Calculated properties

r²SCAN+D3(BJ) predicts that C5H13N3O3 (P-1) (-1% equibiaxial strain in (001)) has a V/N of 8.6 A^3/atom. In the lab, unstrained C5H13N3O3 (P-1) shows a volume of 9.02 Å³/atom (120 K, diffraction).
DFT (r2SCAN) predicts that NO2SrTa (Pmc2_1) (+2% strain applied along the [010] axis) has a V/N of 13.5 A^3/atom.
DFT (PBEsol) predicts that Pb3ZnTe4 (R-3m) has a V/N of 30.5 A^3/atom.
DFT (r2SCAN) predicts that rock-salt scandium antimonide (Fm-3m) has a V/N of 25.5 A^3/atom. In the lab, it shows a volume of 24.87 Å³/atom (diffraction).
PET-MAD-S 1.6 (machine-learned potential) predicts that Mn8VW3 (P3m1) (+2.4% equibiaxial strain in (0001)) has a V/N of 12.1 A^3/atom.
DFT (r2SCAN) predicts that Ba5BiSbO2 (Cm) has a V/N of 34.6 A^3/atom.
hybrid DFT (HSE06) predicts that B4HfZr (P6/mmm) (-1% equibiaxial strain in (10-10)) has a V/N of 9.8 A^3/atom.
DFT (PBEsol) predicts that CuAg2Se (C2/m) has a V/N of 17.3 A^3/atom.
PET-MAD-S 1.6 (machine-learned potential) gives niobium monosulfide (P-6m2) (-2% equibiaxial strain in (10-10)) a V/N of 15.4 A^3/atom. Experiment gives unstrained NbS (P-6m2) a volume of 15.55 Å³/atom (diffraction).
DFT (PBEsol) predicts that Co4Ga3Nb (I4/mmm) has a V/N of 12.1 A^3/atom.
DFT (r2SCAN) predicts that CsGeBiI6 (P-31c) has a V/N of 51.5 A^3/atom.
DFT (PBEsol) predicts that calcium zirconate (P4/mbm) has a V/N of 13.1 A^3/atom. Experiment gives CaZrO3 (Pm-3m) a volume of 12.99 Å³/atom (diffraction).
DFT (r2SCAN) gives ScTa5 (Cm) (pressure: 1 GPa) a V/N of 18.8 A^3/atom.
DFT (PBEsol) gives F6NbZn (Fm-3m) a V/N of 15.8 A^3/atom.
PET-OMAD-S (machine-learned potential) predicts that AlMo12Ti (P2/m) has a V/N of 15.2 A^3/atom.
DFT (PBEsol) predicts that Ba3CaIr2O8 (P-3m1) (remark: doubtful) has a V/N of 16.1 A^3/atom.
SevenNet-0 (machine-learned potential) gives C3La2Mo2 (C2/m) a V/N of 16.5 A^3/atom.
PET-OMAD-S (machine-learned potential) predicts that K2MgCoH6 (P-3m1) (at 7.5 GPa) has a V/N of 11.0 A^3/atom.
DFT (PBEsol) gives As3Ga2In3N2 (Cm) a V/N of 20.2 A^3/atom.
DFT (r2SCAN) predicts that GaNaP (C2/m) has a V/N of 21.2 A^3/atom.
r²SCAN+rVV10 gives C3H20N4S10 (Fmm2) (pressure: 1.5 GPa) a V/N of 12.2 A^3/atom.
MACE-MPA-0 (machine-learned potential) predicts that β-CuCNS (R3m) (-0.8% uniaxial strain along [11-20]) has a V/N of 17.9 A^3/atom. As measured, unstrained CuCNS (Pbca) has a volume of 16.53 Å³/atom (diffraction).
mBEEF predicts that Ag3Ba4Rh (R-3m) has a V/N of 32.6 A^3/atom.
DFT (PBEsol) gives β-mercury sulfide (-2.4% strain applied along the [111] axis) a V/N of 25.3 A^3/atom. As measured, unstrained HgS (F-43m) has a volume of 25.05 Å³/atom (diffraction).
rev-vdW-DF2 predicts that Sc2CI2 (R-3m) (started as R-3m) has a V/N of 23.0 A^3/atom.
PET-OMAD-S (machine-learned potential) gives Be2Zn5S7 (R3m) a V/N of 17.8 A^3/atom.
MACE-MPA-0 (machine-learned potential) predicts that Al2Cu3Zn (Imma) has a V/N of 13.1 A^3/atom.
SG4 gives CHfTa2 (Cmmm) a V/N of 15.7 A^3/atom.
LAK gives CsRbHgTe (P-43m) a V/N of 44.3 A^3/atom.
DFT (PBEsol) predicts that Fe4Ni5 (I4/m) (pressure: 5 GPa) has a V/N of 10.6 A^3/atom.
DFT (PBEsol) gives SrAuAl2Ge (I4mm) a V/N of 20.5 A^3/atom.
GFN1-xTB (tight binding) gives TaPd7 (I4/mmm) (-1.5% biaxial strain in the (110) plane) a V/N of 15.0 A^3/atom.